Task: estimate the MN12-SX result for Hf<sub>2</sub>ZrSe<sub>3</sub>S<sub>3</sub> (Cm, no. 8).
Answer: calculated VBM–CBM gap 1.56 eV

Task: estimate the DFT-PBEsol result for the (010) Sn<sub>2</sub>GaAu<sub>2</sub> surface (Cmc2<sub>1</sub>, no. 36) (19.4 Å thin film).
Answer: calculated VBM–CBM gap 0.00 eV

Task: estimate the r2SCAN+SOC result for the (001) HfAs surface (Cmcm, no. 63) (10.9 Å thin film).
Answer: calculated VBM–CBM gap 0.00 eV

Task: estimate the DFT-PBEsol result for the (110) surface of KLiZnO2 (C2/m) (9.4 Å film).
Answer: calculated VBM–CBM gap 1.85 eV

Q: What does DFT-HSE06 give for a slab cut parallel to the (10-10) plane of NiCoGe (≈11-Å-thick layer with the outermost Co substituted by Pt, indices in the ordered crystal's lattice basis)?
A: The calculated VBM–CBM gap is 0.00 eV.

Task: estimate the HISS result for the (11-20) surface of Y2PdAs2 (P63mc) (6.4 Å film).
Answer: calculated VBM–CBM gap 0.47 eV

Task: estimate the DFT-HSE06 result for TaSiGe<sub>2</sub> (P-4m2, no. 115).
Answer: calculated VBM–CBM gap 0.00 eV

Q: What does AM05 give for a slab cut parallel to the (010) plane of Al<sub>2</sub>GaN<sub>3</sub> (parent-cubic {110} orientation, thickness of about 14 Å, with replacement of the outermost aluminum by indium)?
A: The calculated VBM–CBM gap is 1.59 eV.

Task: estimate the DFT-HSE06 result for In<sub>3</sub>YLa<sub>2</sub>Se<sub>6</sub> (C2/m, no. 12).
Answer: calculated VBM–CBM gap 1.51 eV

Q: What does HSEsol give for NbTaSrBaO<sub>6</sub> (F-43m, no. 216)?
A: The calculated VBM–CBM gap is 0.00 eV.

Q: What does DFT-PBEsol give for AuYO<sub>2</sub> (R-3m, no. 166)?
A: The calculated VBM–CBM gap is 2.53 eV.

Q: What does DFT-HSE06 give for the (10-10) surface of ScAg2InO4 (P-3m1) (8.4 Å film)?
A: The calculated VBM–CBM gap is 2.02 eV.

Q: What does DFT-HSE06 give for the (010) surface of Pd3NiZn2 (Cmmm) (19.0 Å film)?
A: The calculated VBM–CBM gap is 0.00 eV.

Task: estimate the DFT-PBEsol result for a (10-10) film of Ca2MgRh3 (about 10 Å thick (on the ordered crystal's own axes), with Sr for the outermost Ca).
Answer: calculated VBM–CBM gap 0.00 eV

Q: What does HISS give for the (0001) surface of MgGa2 (P63/mmc) (10.2 Å film)?
A: The calculated VBM–CBM gap is 0.00 eV.

Q: What does DFT-HSE06 give for In<sub>3</sub>PSb<sub>2</sub> (P-3m1, no. 164)?
A: The calculated VBM–CBM gap is 0.00 eV.

Task: estimate the BEEF-vdW result for the (001) Mo<sub>5</sub>WNb<sub>6</sub> surface (Immm, no. 71) (6.8 Å thin film).
Answer: calculated VBM–CBM gap 0.00 eV

Q: What does DFT-r2SCAN give for a (10-10) film of Y6MnSn2 (about 14 Å thick (on the ordered crystal's own axes))?
A: The calculated VBM–CBM gap is 0.00 eV.

Task: estimate the DFT (LDA) result for nickelous bromide (P2<sub>1</sub>/c, no. 14).
Answer: calculated VBM–CBM gap 0.00 eV
Experimentally, NiBr2 (R-3m) has a band gap of 3.5 eV (single crystal, 100 K, photoconductivity).

Task: estimate the DFT-PBEsol result for Hf<sub>4</sub>ZnMgO<sub>10</sub> (Amm2, no. 38).
Answer: calculated VBM–CBM gap 4.36 eV

Task: estimate the HSEsol result for the (10-10) GaFe<sub>3</sub>Ta<sub>2</sub> surface (P6<sub>3</sub>/mmc, no. 194) (8.3 Å thin film).
Answer: calculated VBM–CBM gap 0.00 eV

Task: estimate the DFT (LDA) result for InGaAl2P2Sb2 (Cm) (remark: doubtful: the gap is so narrow that the bands may be crossed or inverted).
Answer: calculated VBM–CBM gap 0.06 eV

Q: What does DFT-r2SCAN give for AlAgZn<sub>2</sub>Ba<sub>4</sub> (Pmm2, no. 25)?
A: The calculated VBM–CBM gap is 0.00 eV.

Task: estimate the DFT-HSE06 result for a slab cut parallel to the (100) plane of TaAsO<sub>5</sub> (≈10-Å-thick layer with the outermost O substituted by Se, indices in the ordered crystal's lattice basis).
Answer: calculated VBM–CBM gap 1.80 eV